Calculated properties

compound  symmetry  case  functional  remark  result  experimental value
tetragonal YCdAsO  P4/nmm  -  MACE-MPA-0 (machine-learned potential)  -  bulk modulus 71 GPa  -
Hf5Fe4Ge  P4/mmm  -  PBEsol  -  formation energy -0.3 eV/atom  -
hexagonal yttrium lithium oxide YLiO2  P6_3/mmc  -  HSE06  -  lattice constant a 3.464 Å; lattice constant c 11.48 Å; density 3.558 g/cm³; mean distance to the nearest neighbour 1.898 Å  YLiO2 (phase not stated): density = 4.12 g/cm³
orthorhombic N2O  Pnma  +3.38% [001]/[100] shear strain  mTASK  -  calculated band gap 7.7 eV  -
rhombohedral lithium vanadium selenide LiVSe2  R3m  +1.5% biaxial strain parallel to (0001), zero out-of-plane strain  HSE06  -  mean distance to the nearest neighbour 2.536 Å; shortest distance from V to its first shell of neighbours 2.500 Å; longest distance from V to its first shell of neighbours 2.506 Å  -
monoclinic PbGe3SSe3  Cm  -2.25% [010] uniaxial strain  MACE-MPA-0 (machine-learned potential)  -  volume 25 Å³/atom  -
2H-LiTaS2  -  -  WC  -  formation energy -1.4 eV/atom  -
hexagonal hafnium manganese carbide HfMnC  P-62m  (0001) in-plane biaxial strain of -1.6%  r2SCAN  -  density of states within about 0.2 eV of the Fermi level 0.514 states/eV per atom; energy relative to the unstrained cell 11.48 meV/atom; mean in-plane stress, positive in tension -10.35 GPa  -
orthorhombic intermetallic SrAg2Pt  Cmcm  -  r2SCAN+SOC  doubtful: it includes the strain energy of another functional's geometry  formation energy -0.3 eV/atom  -
Sr6AgIn  I4/mmm  +1.5% uniaxial strain along [110]  MACE-MPA-0 (machine-learned potential)  -  energy relative to the unstrained cell 0.776 meV/atom; uniaxial stress, positive in tension 0.373 GPa  -
CuGaTeS  Cc  -2% biaxial strain in the (001) plane  TASK  -  calculated band gap 1.5 eV  -
HfPdBi  P-62m  -  r2SCAN  -  density of states within about 0.2 eV of the Fermi level 0.736 states/eV per atom  -
tetragonal potassium copper gold iodide K2CuAuI6  I4/mmm  -  EV93  doubtful: the result may have an error that comes from the set-up or the analysis  reflectance at 589 nm 13.68 %  -
orthorhombic nickel germanide NiGe2  Cmce  +2.25% [100]/[010] shear strain  r2SCAN  -  mean distance to the nearest neighbour 2.473 Å; shortest distance from Ge to its first shell of neighbours 2.470 Å; longest distance from Ge to its first shell of neighbours 3.062 Å  -
trigonal titanium copper boride TiCuB  P-3m1  -  GAM  -  density of states within about 0.2 eV of the Fermi level 0.475 states/eV per atom  -
La2Zn5Al3  P-4m2  -  r2SCAN  -  shear modulus (Hill average) 42.88 GPa; Young's modulus (Hill average) 108.2 GPa; elastic constant C11 134.9 GPa; elastic constant C12 33.64 GPa; elastic constant C13 58.45 GPa; elastic constant C33 110.4 GPa  -
orthorhombic intermetallic SrCd6ZnAg3  Amm2  at 2 GPa  PBEsol  -  density of states within about 0.4 eV of the Fermi level 0.391 states/eV per atom  -
orthorhombic strontium copper oxide Sr2Cu3O5  Cmmm  +2% biaxial strain parallel to (010), zero out-of-plane strain  PBEsol  -  density of states within about 0.2 eV of the Fermi level 0.325 states/eV per atom; energy relative to the unstrained cell 7.170 meV/atom; mean in-plane stress, positive in tension 4.223 GPa  -
monoclinic gold zinc fluoride Au2Zn2F7  C2/m  -  PBEsol  -  mean distance from the Au site to its 6 nearest neighbours 2.500 Å  -
Ac2SiI2  P-3m1  -2% biaxial strain in the (0001) plane  rev-vdW-DF2  -  strain normal to the (0001) plane 1.712 %  -
rhombohedral ordered TiCo2Sn0.75Si0.25  R-3m  -  r2SCAN  -  magnetic moment 0.5 μB/atom  -
tetragonal intermetallic NbMo7  P4/mmm  at 20 GPa  revTPSS  -  density of states within about 0.2 eV of the Fermi level 0.514 states/eV per atom  -
L10 CoPt  P4/mmm  -  SCAN+rVV10  -  density of states within about 0.2 eV of the Fermi level 0.704 states/eV per atom; mean Fermi velocity 4.850 10⁵ m/s; spin polarisation near the Fermi level -57.19 %; largest spin moment on one atom 2.151 μB  ordered moment = 1.7 μB (for Co, on a powder)
rhombohedral ordered Cd0.2Zn0.8Te  R-3m  -  LDA  doubtful: it includes the strain energy of another functional's geometry  formation energy -0.1 eV/atom  -